rhombohedral MoB₂; PET-OMat-S (machine-learned potential); volume 9 Å³/atom; vs expt.: MoB2 (P6/mmm): volume = 8.14 Å³/atom (diffraction)